First-principles data

C1 Cr1 N1 Ti1 [Cm, no. 8], P = 1.5 GPa; CHGNet 0.3.0 (machine-learned potential); V/N 9.1 Å3/atom
pyrargyrite (Ag3SbS3) [R3c], at 2 GPa; PBE; length of lattice vector a 10.78 angstrom; c-axis lattice parameter 9.208 angstrom; ρ 5.825 g/cm³; ⟨dNN⟩ 2.437 angstrom; smallest first-neighbour distance of sulfur 2.426 angstrom; longest S bond length in the first coordination shell 2.501 angstrom [lab value: Ag3SbS3 (pyrargyrite, R3c) at ambient pressure: a = 11.052, c = 8.718 Å, density 5.85 g/cm³ (298 K)]
K1 Li1 Nb2 O6 [R3, no. 146]; PBE; εs 39.1
Ga1 In1 Sc2 Se6 [P-3m1, no. 164]; PBE; ρ 4.667 g/cm³; ⟨dNN⟩ 2.669 angstrom; length of lattice vector a 4.341 angstrom; c-axis lattice parameter 16.32 angstrom; average Se-site bond length (first coordination sphere) 2.731 angstrom
rock-salt GdS; SevenNet-0 (machine-learned potential); V/N 22.0 Å3/atom
Fe2As [P4/nmm]; MACE-MPA-0 (machine-learned potential); V/N 13.0 Å3/atom [lab value: volume 13.10 Å³/atom (diffraction)]
N5 Nb1 Ti4 [R-3m, no. 166]; PBEsol; DOS within ~0.2 eV of EF 0.428 states/eV per atom
Br1 Hg1 [I41/amd, no. 141]; PBEsol+D3(BJ); DOS within ~0.2 eV of EF 0.503 states/eV per atom
Ba2AgSb [Fm-3m], +1% biaxial strain in the (110) plane; PBE; ρ 5.678 g/cm³; ⟨dNN⟩ 3.610 angstrom; smallest first-neighbour distance of antimony 3.615 angstrom; longest Sb bond length in the first coordination shell 3.649 angstrom; lattice strain Δd/d0 of the (110) planes -0.668 %
AgCu3O2 [R-3m], at 4 GPa; PBEsol; lowest ω_opt(Γ) (< 0 if imaginary) 70.93 cm^-1
Cu1 La1 O1 S1 [P4/nmm, no. 129]; r²SCAN (remark: without LO-TO splitting); ω_max(Γ) 470 cm^-1
Cs2TiF6 [P-3m1], +0.75% biaxial strain in the (0001) plane; PBEsol (remark: without LO-TO splitting); ω_max(Γ) 576 cm^-1
VMnB4 [Pmmm], -2.4% biaxial strain in the (100) plane; PBE; longest Mn bond length in the first coordination shell 2.267 angstrom; lattice strain Δd/d0 of the (100) planes 0.957 %
ordered Sn0.2Si0.8C [P3m1, no. 156], uniaxial strain ∥ [1-100]: +2%; HSE06@PBE; calculated minimum vertical band gap 3.452 eV
ordered Mg0.5Zn0.5O [P4/mmm, no. 123], biaxial ε∥ = +2%, (001) plane; PBE; length of lattice vector a 3.101 angstrom; c-axis lattice parameter 4.216 angstrom; ρ 4.984 g/cm³; ⟨dNN⟩ 2.108 angstrom; smallest first-neighbour distance of magnesium 2.108 angstrom; longest Mg bond length in the first coordination shell 2.193 angstrom
Al1 Fe1 Ni1 Pt1 [F-43m, no. 216]; r²SCAN; net magnetic moment μ 0.90 Bohr magnetons per atom